Calculations on iron phosphorus trisulfide in No. 2 with r²SCAN+rVV10 yield an average volume per atom of 19.2 Å3/atom. In the lab, FePS3 (C2/m) shows a volume of 19.73 Å³/atom (diffraction). With r²SCAN+rVV10, we obtain for AgSbCl in P-3m1 an average volume per atom of 28.3 Å3/atom. With r2SCAN meta-GGA, we obtain for intermetallic LiNiBe5 in No. 187 an average volume per atom of 8.7 Å3/atom. Calculations on (C3NSCl3)2(Cl2) in No. 2 with r²SCAN+D4 yield an average volume per atom of 21.1 Å3/atom. With r2SCAN meta-GGA, we obtain for ScCm3O6 in No. 14 an average volume per atom of 14.3 Å3/atom. With DFT (PBE), we obtain for niobium tetrachloride in No. 71 an average volume per atom of 31.6 Å3/atom. Measurements on NbCl4 (C2/m) find a volume of 24.57 Å³/atom (diffraction). Calculations on Mg3Ag4Sn5 in P-43m with DFT (PBE) yield an average volume per atom of 24.1 Å3/atom. With r2SCAN meta-GGA, we obtain for delafossite LuAgO2 in R-3m an average volume per atom of 15.6 Å3/atom. With r²SCAN+rVV10, we obtain for neodymium niobate in No. 36 an average volume per atom of 13.2 Å3/atom. Experiment gives NdNbO4 (C2/c) a volume of 13.14 Å³/atom (diffraction). Calculations on AgCrS2 in R3m with r²SCAN+rVV10 yield an average volume per atom of 18.1 Å3/atom. When it is measured, the volume is 18.11 Å³/atom (diffraction). With DFT (PBE), we obtain for cesium hafnium selenide (Cs4HfSe4) in No. 137 (no spin) an average volume per atom of 44.6 Å3/atom. With r2SCAN meta-GGA, we obtain for kesterite-type CZTS an average volume per atom of 19.8 Å3/atom. Experimentally, it has a volume of 20.02 Å³/atom (293 K, diffraction).